First-principles data

When a neutral Al vacancy in Sc3AlN4 (C2/m) (32-atom cell, from the pure elements) is calculated with MACE-MPA-0+D3(BJ) (machine-learned potential), the E_form is 6.88 eV.
We ran DFT-PBE on C_N in sodium nitrite (NaNO2) (Imm2, orthorhombic) (25% C) (remark: doubtful) and found that its computed largest spacing between adjacent energy levels near the Fermi level is 1.729 eV. Experimentally, undoped NaNO2 (Imm2) has an optical gap of 3.14 eV (293 K).
When SnCuO2 (P4mm, tetragonal) is calculated with PBEsol+D3(BJ), the DOS near EF (about ±0.2 eV) is 0.432 states/eV per atom and the Fermi velocity averaged over the Fermi surface is 3.196 10⁵ m/s.
When neutral V_As (site 2 of 4) in In6AlAs7 (I-4m2, tetragonal) (28-atom cell, from the pure elements) is calculated with DFT-PBEsol, the E_form is 2.09 eV.
We ran DFT-PBEsol on a zinc-blende gallium(III) nitride(1 1 0) slab (8.0 Å film) and found that its electron affinity χ is 4.37 eV. When GaN (P63mc) is measured, the electron affinity is 4.1 eV.
When the (110) surface of chalcopyrite CuInSe2 (I-42d) (8.2 Å film) is calculated with PBEsol+D3(BJ), the computed lowest direct bandgap is 0.656 eV. Measurements on bulk CuInSe2 (chalcopyrite, I-42d) find a band gap of 1.02 eV (300 K).
We ran DFT-HSE06 on tetragonal strontium titanium oxide and found that its computed energy gap is 3.33 eV. In experiments on it, the band gap is 3.26 eV (perovskite, single crystal, 3 K, optical absorption).
When the (1 1 0) surface of dilithium metasilicate (Li2SiO3) (Cmc21, orthorhombic) (13.7 Å film) is calculated with DFT (LDA), the surface energy γ is 1.82 J m-2.
When a neutral O interstitial in Ti2AlN (P63/mmc) (32-atom cell, from the pure elements) is calculated with SevenNet-l3i5 (machine-learned potential), the E_form is -2.93 eV.
We ran PET-OMat-S (machine-learned potential) on Ta3GeSi5 (C2) and found that its formation energy from the elements is -0.42 eV per atom.
We ran DFT-PBEsol on RbC2N3 (Pbcm) and found that its a is 8.557 Å, its unit-cell edge length b is 6.538 Å and its cell parameter along the c axis is 7.663 Å. Experiment gives it a = 8.561, b = 6.617, c = 7.651 Å (powder X-ray diffraction, on the paper's own axes).
We ran SevenNet-0+D3(BJ) (machine-learned potential) on SrPbTi2O6 (Fm-3m) and found that its modulus of rigidity (Hill average) is 95.90 GPa, its E_Hill is 242.9 GPa, its maximum zone-centre vibrational frequency of the computational cell is 808.4 1/cm, its Poisson's ratio (Voigt–Reuss–Hill average) is 0.267, its vL (polycrystal) is 6.731 km/s and its transverse elastic wave velocity in the polycrystal is 3.797 km/s.